B1 barium oxide by DFT-r2SCAN -> density ρ 5.850 g cm⁻³, ⟨dNN⟩ 2.792 Å, lattice constant a 5.584 Å, mean distance d_avg of the 6 nearest atoms from the O site 2.792 Å [observed: density 6.001 g/cm³ (rock salt, 296 K, X-ray density), a = 5.54 Å (NaCl type)]
CsCl-type cesium hydride by HSE06@PBE -> computed minimum vertical band gap 3.679 eV [observed: CsH (Fm-3m): band gap 4.4 eV (at zero pressure)]
BiGe2SbS5, freestanding sheet, in-plane strain: +1.5%, biaxial by PET-OMat-S (machine-learned potential) -> energy relative to the unstrained structure 3.059 meV atom⁻¹, mean in-plane stress (σxx + σyy)/2 (negative in compression) 2.140 N/m
PbLi2O2 [P212121, orthorhombic] by MACE-MPA-0 (machine-learned potential) -> B0 29 GPa
α-gallium nitride by DFT-HSE06 -> computed E_gap 3.04 eV [observed: band gap 3.4 eV (wurtzite, optical)]
Sn2GeSi [P-4m2] by PET-MAD-S 1.6 (machine-learned potential) -> elastic stiffness coefficient c44 32.08 GPa, isotropic Poisson ratio (VRH) 0.305, empirical-model Hv 3.666 GPa, aggregate compressional wave velocity VP 4.165 km/s, transverse wave speed cT in a polycrystalline solid 2.207 km/s, ΘD (elastic) 241.4 K
ordered Si2.5Ge0.5Sb4 [Pm, monoclinic], +1% strain applied along the [100] axis by DFT-PBEsol -> mean atomic volume 31.7 Å3/atom
MnFeLa2O6 [Fm-3m, cubic] by DFT-HSE06 -> magnetization M 0.70 Bohr magnetons per atom
Ni3Fe3Si2 [Pmmm, orthorhombic], under biaxial strain of +1% in the (100) plane by DFT-PBEsol -> mean density of states in a window of roughly ±0.2 eV centred on EF 0.659 states/eV per atom, spin polarization ratio near the Fermi energy -53.00 %, largest local magnetic moment (spin contribution) 2.203 Bohr magnetons
ordered Mg0.5Zn0.5O [P3m1, trigonal] by PBE+D3(BJ) -> mean atomic volume 12.0 Å3/atom
ordered TiSi0.5Ge0.5 [Pmmm, orthorhombic], under biaxial strain of +1% in the (001) plane by DFT-PBE -> longest Ge bond length in the first coordination shell 2.909 Å, strain component in the direction normal to (001) -1.728 %
La-123 (La-123) by DFT-r2SCAN -> E_f -2.06 eV per atom
tetragonal SrHfO3 [I4/mcm] by DFT-PBEsol -> computed minimum vertical band gap 4.144 eV [observed: SrHfO3 (Pnma): band gap 6.1 eV (film, spectroscopic ellipsometry)]
cubic lanthanum oxide [Ia-3, cubic], under biaxial strain of +0.8% in the (111) plane by DFT-PBEsol -> static εr 17.7 [observed: La2O3 (Ia-3): static permittivity 16 (film, 9 nm, MOS capacitance at room temperature)]
SnIn2Au3 [C2/m, monoclinic] by DFT-PBE (remark: doubtful: it relaxed to a cell whose proportions differ from the given one's by over 8%) -> mean atomic volume 22.1 Å3/atom
calcite CaCO3 [R-3c], +1.6% biaxial strain in the (0001) plane by DFT-PBEsol -> mean atomic volume 12.3 Å3/atom [observed: unstrained CaCO3 (R-3c): volume 12.24 Å³/atom (diffraction)]